DFT results

Task: estimate the rigid-ion Morse (force field) result for MgAl2O4 spinel (ε_[111] = -1.5%, uniaxial).
Answer: strain energy per atom 2.008 meV/atom and uniaxial stress σ (positive in tension) -4.532 GPa

Q: What does DFT-PBEsol give for PtCo4 in I4/m, No. 87?
A: The formation energy from the elements is 0.0 eV/atom.

Q: What does DFT (r2SCAN) give for Ca2CoNi3 in C2/m, No. 12 (ε_[010] = +3.6%, uniaxial)?
A: The electronic density of states near the Fermi level (within about 0.4 eV) is 0.736 states/eV per atom, the spin polarization around the Fermi energy is -7.06 %, the maximum local spin moment is 1.822 μ_B, the strain energy per atom is 6.071 meV/atom and the uniaxial stress σ (positive in tension) is 3.043 GPa.

Q: What does DFT (r2SCAN) give for Sr2YFeO6 in Fm-3m, No. 225?
A: The ρ is 5.310 g/cm^3, the ⟨dNN⟩ is 2.080 Å, the a-axis length is 8.043 Å and the average Y-site bond length (6 nearest neighbors) is 2.175 Å.

Q: What does HSE06+D3 give for C9H11ClN2O in P-1, No. 2 (1.5 GPa) (remark: doubtful)?
A: The hole effective mass mh* harmonically averaged over directions is 1.620 m₀.

Q: What does r²SCAN+D3(BJ) give for C10H4N2S2 in P21/c, No. 14 (biaxially strained by +3% in the (010) plane)?
A: The a-axis length is 3.935 Å, the unit cell dimension b is 9.507 Å, the unit-cell edge length c is 12.14 Å, the ρ is 1.583 g/cm^3, the ⟨dNN⟩ is 1.238 Å and the shortest S–neighbor distance in the first coordination shell is 1.707 Å.
Experimentally, C10H4N2S2 (P21/c) has a = 3.908, b = 9.883, c = 12.009 Å (single crystal, 293 K, single-crystal X-ray diffraction, on the paper's own axes).

Q: What does DFT (r2SCAN) give for Pb3SeTe2 in Cmmm, No. 65?
A: The longest Pb bond length in the first coordination shell is 3.857 Å.

Q: What does DFT-PBEsol give for TaMoN2 in P-6m2?
A: The formation energy from the elements is -0.9 eV/atom.

Q: What does DFT-PBEsol give for TiZr2C2 in Immm, No. 71 (+3% biaxial strain in (001), no Poisson relaxation)?
A: The electronic density of states near the Fermi level (within about 0.2 eV) is 0.518 states/eV per atom, the strain energy per atom is 33.91 meV/atom and the direction-averaged in-plane stress σip (positive for tension) is 12.03 GPa.

Task: estimate the SevenNet-0 (machine-learned potential) result for NiPt2Cu4 in R3m, No. 160.
Answer: average volume per atom 13 Å³/atom

Q: What does DFT-PBEsol give for InB4N5 in I-4, No. 82?
A: The elastic modulus C13 is 191.4 GPa, the elastic modulus C33 is 555.2 GPa, the elastic modulus C44 is 262.2 GPa, the Poisson's ratio νH in the Hill approximation is 0.211, the vL (polycrystal) is 10.71 km/s and the transverse wave speed cT in a polycrystalline solid is 6.484 km/s.

Task: estimate the r²SCAN+D3(BJ) result for C4H2N2O4 in P21/c, No. 14 (3 GPa).
Answer: calculated lowest direct bandgap 2.412 eV

Q: What does rVV10 give for C6Al2Cl10N2S4 in P-1, No. 2 (1 GPa)?
A: The softest optical mode frequency at q = 0 (negative if unstable) is 36.37 1/cm.

Q: What does DFT-PBEsol give for Mg2Zn3S2Te3 in R3m (-1% uniaxial strain along [1-100])?
A: The hole effective mass mh* harmonically averaged over directions is 0.279 m₀, the strain energy per atom is 0.478 meV/atom and the uniaxial stress σ (positive in tension) is -0.574 GPa.

Q: What does DFT (r2SCAN) give for Al6Ge5 in R-3c?
A: The a-axis length is 11.45 Å, the unit-cell edge length c is 11.65 Å, the ρ is 3.954 g/cm^3 and the ⟨dNN⟩ is 2.508 Å.

Task: estimate the hybrid DFT (HSE06) result for In3Al3N5Sb in P3m1.
Answer: electronic density of states near the Fermi level (within about 0.4 eV) 0.077 states/eV per atom

Task: estimate the DFT (r2SCAN) result for RbAgCu2H4 in F-43m, No. 216.
Answer: formation energy from the elements 0.2 eV/atom

Task: estimate the GW (G₀W₀@r²SCAN) result for Sr3MoO6 in C2/m, No. 12 (10 GPa).
Answer: optical absorption threshold at 10 per micron 4.561 eV, power reflection coefficient at 589 nm 12.96 %, refractive index at a wavelength of 589 nm 2.125, 589 nm extinction coefficient 0.000, refractive index at a wavelength of 193 nm 1.481 and 193 nm extinction coefficient 1.013

Task: estimate the PET-OMat-S (machine-learned potential) result for Sc4MoIr3 in I4/mmm, No. 139.
Answer: elastic modulus C44 58.50 GPa, Poisson's ratio νH in the Hill approximation 0.333, vL (polycrystal) 4.581 km/s, transverse wave speed cT in a polycrystalline solid 2.290 km/s and θD from elastic constants 296.6 K

Task: estimate the DFT (LDA) result for Tb2O2S in I4/mmm.
Answer: net magnetization 2.4 μ_B/atom

Q: What does PET-MAD-S 1.6+D3(BJ) (machine-learned potential) give for C17H15NO4 in P1 (+1% biaxial strain in the (001) plane)?
A: The average volume per atom is 9 Å³/atom.
When unstrained C17H15NO4 (P1) is measured, the volume is 10.02 Å³/atom (293 K, diffraction).

Task: estimate the DFT-PBEsol result for CoNi3GeSi3 in R3, No. 146.
Answer: average volume per atom 11 Å³/atom

Q: What does r²SCAN+D4 give for C6H13ClN2 in Cmc21 (at 3 GPa)?
A: The average electron effective mass is 1.05 m₀.

Q: What does DFT (r2SCAN) give for Zr3Ni2Cu in P4/mmm, No. 123?
A: The formation energy from the elements is -0.3 eV/atom.